optB88-vdW run on TiMoCN in P4/mmm finished: formation enthalpy = -0.91 eV per atom
r²SCAN run on Sn3Si3C4Ge2 in Cm, -0.8% biaxial strain in the (001) plane finished: longest C bond length in the first coordination shell = 2.360 Å, strain component in the direction normal to (001) = 0.358 %
SevenNet-0 (machine-learned potential) run on ScPd₈ in I4/mmm (remark: without LO-TO splitting) finished: top zone-centre optical mode = 166 cm^-1
PBEsol run on V₆CrGe in P-3 finished: volume = 12.9 A^3/atom
HSEsol+SOC run on LaCu₃O₄ in Pm-3n, P = 12 GPa finished: theoretical Eg = 0.00 eV
HSE06 run on LaTiAl₂O₆ in P4/mmm finished: magnetization M = 0.10 Bohr magnetons per atom
HLE17 run on Hf₂RuNiBi₂ in I-42d (remark: doubtful: the gap is so narrow that the bands may be inverted) finished: harmonic mean of the directional hole effective masses = 0.345 m0
HSE06 run on SnIrF6 in R-3, on the lattice of PbIrF6 finished: largest local magnetic moment (spin contribution) = 0.445 μB
r²SCAN run on In3AuAl3Ge2 in P-62m (remark: doubtful) finished: density of states within about 0.2 eV of the Fermi energy = 0.327 states/eV per atom
r²SCAN run on TiMnRuAl in F-43m, parallel spin configuration finished: largest local magnetic moment (spin contribution) = 2.638 μB
r2SCAN+D3(BJ) run on VWS₃Se in P3m1, P = 6 GPa finished: magnetization M = 0.15 Bohr magnetons per atom
MACE-MPA-0 (machine-learned potential) run on TiZnAl in P6₃/mmc, under uniaxial strain of +1% in the [1-100] direction finished: volume = 15.4 A^3/atom
r²SCAN run on TaNbRu₂Cu₄ in Pmm2, under uniaxial strain of +1% in the [001] direction finished: longest Ta bond length in the first coordination shell = 2.741 Å, average lateral strain = -0.369 %
PBEsol run on Ag₂HgSnTe₄ in Pmm2 finished: density of states within about 0.4 eV of the Fermi energy = 0.236 states/eV per atom, ΔE vs. I-42m order = 21.61 meV atom⁻¹
PET-OMat-S+D3(BJ) (machine-learned potential) run on Hf₃Pt₂NiGe₃ in P3m1 finished: formation enthalpy = -0.87 eV per atom
HSE06 run on MoP in P-6m2, +1% biaxial strain in the (11-20) plane finished: density of states within about 0.2 eV of the Fermi energy = 0.291 states/eV per atom, average electron speed at the Fermi level = 7.819 10⁵ m/s, energy difference ΔE with respect to the unstrained lattice = 4.608 meV atom⁻¹, mean in-plane stress (negative in compression) = 5.260 GPa
r²SCAN run on Ca₂Pd₆Ga in C2/m, +2% [100] uniaxial strain, lateral dimensions fixed finished: density of states within about 0.2 eV of the Fermi energy = 0.322 states/eV per atom, energy difference ΔE with respect to the unstrained lattice = 3.476 meV atom⁻¹, tension-positive uniaxial stress = 3.003 GPa
MS-B86bl run on Mg₂Pd₅P₂ in P4/mmm finished: density of states within about 0.2 eV of the Fermi energy = 0.224 states/eV per atom
rev-vdW-DF2 run on Al₅As₃Se₃ in Pmm2, P = 0.5 GPa finished: theoretical minimum direct band gap = 1.258 eV
PBEsol+DMFT run on Be₈CoIrAl₂ in P-4m2, under uniaxial strain of -1% in the [100] direction finished: largest lasting magnetic moment of any d shell in the paramagnetic regime = 0.000 μB, max. d-shell μ_inst = 1.299 μB
HSE06 run on ferroelectric orthorhombic HfO₂, [010]–[001] shear strain: +3.38% finished: theoretical Eg = 6.05 eV [observed: unstrained HfO2 (phase not stated): band gap = 5.8 eV (approximate)]
LDA run on Zr₂PdSi₂ in Immm, under uniaxial strain of +3% in the [010] direction finished: density of states within about 0.2 eV of the Fermi energy = 0.637 states/eV per atom
HSE06 run on rutile SnO₂, [110]–[001] shear strain: +0.75% (remark: doubtful: two programs disagree under PBEsol) finished: theoretical Eg = 2.90 eV [observed: unstrained SnO2 (P42/mnm): band gap = 3.5 eV (approximate)]
r2SCAN+D3(BJ) run on AgSb₂F₁₂ in P-1 finished: cell parameter a = 5.078 Å, length of lattice vector b = 5.427 Å, cell parameter along the c axis = 8.603 Å, density ρ = 4.563 g/cm^3, avg. NN distance rNN = 1.912 Å, min. Ag–1NN distance = 2.115 Å [observed: a = 5.224, b = 5.467, c = 8.779 Å (single crystal, single-crystal X-ray diffraction, on the paper's own axes)]
B1WC run on Y₂ScInO₆ in R-3 finished: onset energy of strong light absorption (abs. coeff. 10/μm) = 6.183 eV, reflectance (589 nm) = 10.79 %, refractive index at 589 nm = 1.978, imaginary part of the refractive index at 589 nm = 0.000, refractive index at 193 nm = 2.966, imaginary part of the refractive index at 193 nm = 0.386
vdW-DF3-opt2 run on BaCu₂Al in R-3m finished: volume = 22.4 A^3/atom
HSE06 run on Cu₃AgHf₂S₄Se₂ in P1 finished: theoretical Eg = 1.70 eV
r²SCAN run on In₃Al₄P₄Bi₃ in R3m finished: volume = 27.5 A^3/atom
PET-MAD-S 1.6 (machine-learned potential) run on CsCuF₆ in R-3 finished: elastic modulus C44 = 0.75 GPa, Poisson's ratio (Voigt–Reuss–Hill average) = 0.356, longitudinal wave velocity of the polycrystalline aggregate = 2.088 km s⁻¹, polycrystalline transverse sound velocity = 0.988 km s⁻¹, Debye temperature (elastic) = 129.3 K
PBEsol run on Ga₃AlPAs₃ in P3m1, (10-10) biaxial strain, ε = +1% finished: theoretical Eg = 0.74 eV
HSE06+D3 run on In₂Te₂ClBr in Cm finished: electron effective mass = 0.36 m0
WC run on ScAlO₃ in P2₁/m finished: theoretical Eg = 4.90 eV